Calculated properties

Q: What does PBEsol give for Zr2Sc6O (space group C2/m)?
A: The density of states within about 0.2 eV of the Fermi energy is 1.397 states/eV per atom, the Voigt–Reuss–Hill shear modulus is 28.72 GPa, the aggregate Young's modulus Y (VRH) is 76.16 GPa, the Poisson's ratio (Hill) is 0.326, the longitudinal wave velocity of the polycrystalline aggregate is 5.123 km s⁻¹ and the transverse elastic wave velocity in the polycrystal is 2.603 km s⁻¹.

Q: What does PBEsol give for NiCo2Ta(100) (space group I-4m2) (film 3.6 angstroms in thickness)?
A: The vacuum work function is 4.4 eV.

Task: estimate the PET-OMat-S (machine-learned potential) result for Rh2CsAs2 (space group I4/mmm).
Answer: heat of formation -0.6 eV/atom

Q: What does r2SCAN+D3(BJ) give for a neutral As-on-Sb antisite (site 4 of 4) in AlIn5As2Sb4 (space group P1) (36-atom supercell, referenced to the pure elements)?
A: The defect formation energy is -0.3 eV.

Q: What does HSE06 give for RhPtLaGe2 (space group P4/nmm) (remark: doubtful: it includes the strain energy of another functional's geometry)?
A: The heat of formation is -1.1 eV/atom.

Q: What does MACE-MPA-0+D3(BJ) (machine-learned potential) give for an ultrathin sheet of nickel(IV) oxide (space group R-3m) (3L)?
A: The cleaving energy is 0.4 J/m2.

Q: What does PET-OMat-S (machine-learned potential) give for TlCoBiCl6 (space group P312)?
A: The C44 is 5.68 GPa, the Poisson's ratio (Hill) is 0.334, the longitudinal wave velocity of the polycrystalline aggregate is 2.466 km s⁻¹, the transverse elastic wave velocity in the polycrystal is 1.231 km s⁻¹ and the Debye temperature from elastic wave velocities is 130.2 K.

Task: estimate the r2SCAN result for a S atom occupying a Se lattice site in Ni3MnSe4 (space group P-43m) (1 out of 16) (remark: doubtful: the average over energy may be far from the value at the Fermi level itself, and can even change the other way).
Answer: density of states within about 0.4 eV of the Fermi energy 0.616 states/eV per atom

Q: What does HISS+SOC give for Rh2YB2C(100) (space group I4/mmm) (film 9.4 angstroms in thickness)?
A: The computed Eg is 0.0 eV.

Task: estimate the HSE06 result for the (110) surface of AuGa (space group Pnma) (7.8 Å film).
Answer: computed Eg 0.0 eV
When bulk AuGa (B31, Pnma) is measured, the band gap is 0 eV (a metal, no gap).

Task: estimate the PBEsol result for Ni2Ta2GeSi (space group Pmc21).
Answer: computed Eg 0.0 eV

Q: What does HSE06 give for Ni2Pt (space group Cmcm)?
A: The density of states within about 0.2 eV of the Fermi energy is 0.313 states/eV per atom, the DOS spin polarization near EF is -21.21 % and the max. atomic spin moment ms is 1.139 μ_B.

Task: estimate the HSE06 result for In3ScY2Se6 (space group C2/m).
Answer: lattice parameter a 7.051 Å, cell parameter along the b axis 12.20 Å, cell parameter along the c axis 8.065 Å, theoretical density 5.209 g cm⁻³, average nearest-neighbor distance 2.894 Å and lattice parameter β (conventional cell) 106.9 degrees

Q: What does HISS+SOC give for CoGeTe(001) (space group Pbca) (film 11.0 angstroms in thickness)?
A: The computed Eg is 1.2 eV.
Experimentally, bulk CoGeTe (orthorhombic, Pbca) has a band gap of 0.6 eV (approximate).

Task: estimate the r2SCAN+SOC result for the (11-20) surface of Pt2PdGe4 (space group R-3m) (7.9 Å film).
Answer: vacuum work function 4.8 eV

Q: What does MS0 give for WTa2Zr2C5 (space group Cm)?
A: The density of states within about 0.4 eV of the Fermi energy is 0.284 states/eV per atom.

Task: estimate the BEEF-vdW result for NpCo2 (space group Fd-3m).
Answer: density of states within about 0.4 eV of the Fermi energy 2.361 states/eV per atom and max. atomic spin moment ms 0.000 μ_B
In the lab, it shows an ordered moment of 0.5 μB (powder, for Np, 5 K, polarized neutron diffraction at 60 kOe).

Task: estimate the vdW-DF-cx result for VMnRbBr6(11-20) (space group P312) (film 10.0 angstroms in thickness).
Answer: ionization potential 5.3 eV

Task: estimate the HSE06 result for a neutral Y vacancy in Ga2ZnY (space group P4/mmm) (supercell size: 32 atoms).
Answer: density of states within about 0.4 eV of the Fermi energy 0.319 states/eV per atom

Task: estimate the SevenNet-l3i5 (machine-learned potential) result for Sn4Si3C (space group Cm).
Answer: V/N 25 A^3/atom

Q: What does HISS give for a (110)-oriented slab of Ni2PtFe3 (around 7 Å in thickness, indices relative to the ordered structure's axes, outermost Fe exchanged for Ru)?
A: The magnetic moment per atom is 1.7 Bohr magnetons per atom.

Q: What does HSE06 give for ordered HgSe0.2Te0.8(100) (space group I-4) (film 20.3 angstroms in thickness)?
A: The electron affinity χ is 4.5 eV.

Task: estimate the LDA result for the (001) surface of Pt4Ag (space group C2/m) (6.0 Å film).
Answer: density of states within about 0.2 eV of the Fermi energy 1.583 states/eV per atom

Task: estimate the SG4 result for a (110)-oriented slab of CoIr2Ge4 (around 10 Å in thickness, indices relative to the ordered structure's axes, outermost Ge exchanged for Al).
Answer: vacuum work function 4.4 eV

Q: What does HSE06 give for Se substituting for N in AgCNS (space group Pnnm) (1 in 8)?
A: The substitution energy E_sub is 1.9 eV.

Task: estimate the r2SCAN result for Pd3FeTi4(110) (space group P4/mmm) (film 8.0 angstroms in thickness).
Answer: vacuum work function 4.1 eV

Task: estimate the MACE-MPA-0 (machine-learned potential) result for SrAlSi2 (space group P-3m1).
Answer: incompressibility 58 GPa

Q: What does HSE06 give for a neutral As-on-Al antisite (site 4 of 7) in Al7P6As (space group R3m) (supercell size: 56 atoms) (remark: doubtful)?
A: The computed max. energy gap near EF is 0.341 eV.

Task: estimate the r2SCAN result for Sc substituting for Ta in θ-TaN (space group P-6m2) (1 in 18).
Answer: lattice parameter a 2.943 Å, cell parameter along the c axis 2.878 Å, ⟨d⟩ from the doped site to its 6 NNs 2.266 Å and change in cell volume per atom 0.261 %

Task: estimate the PBEsol result for Zn3BiI3 (space group Pm).
Answer: V/N 35 A^3/atom

Q: What does r2SCAN+SOC give for the (110) surface of BaIr8P4 (space group I4/m) (7.3 Å film) (remark: doubtful: it includes the strain energy of another functional's geometry)?
A: The surface energy per unit area is 1.9 J/m2.

Task: estimate the r2SCAN result for WUC2(100) (space group Pnma) (film 11.2 angstroms in thickness).
Answer: surface energy per unit area 3.5 J/m2